Calculated properties

## ordered W0.75Mo0.25Se1.5Te0.5 (No. 25)
r2SCAN results
computed smallest direct gap: 0.944 eV

## TiV3O8 (No. 10)
CHGNet 0.3.0 (machine-learned potential) results
remark: without LO-TO splitting
top optical phonon: 684 cm⁻¹

## Pb2SnRuO6 (P4/mmm)
PBEsol results
energy of formation: -1.21 eV per atom

## Cu2In3 (C2/m), at 7.5 GPa
r2SCAN results
lattice constant a: 5.443 Å
lattice constant b: 3.110 Å
lattice constant c: 10.62 Å
density: 8.836 g/cm³
mean distance to the nearest neighbour: 2.673 Å
shortest distance from In to its first shell of neighbours: 2.670 Å

## InGa5N6 (No. 156), +1.5% (0001) biaxial strain
r2SCAN results
strain normal to the (0001) plane: -0.754 %

## SrAl2TiO6 (No. 121)
RPBE results
computed smallest direct gap: 1.605 eV

## Al2NP (No. 187)
PET-MAD-S 1.6+D3(BJ) (machine-learned potential) results
energy of formation: -0.02 eV per atom

## hexagonal trisodium antimonide
vdW-DF-cx results
volume: 29.9 Å³ per atom
lab value: volume = 29.48 Å³/atom (diffraction)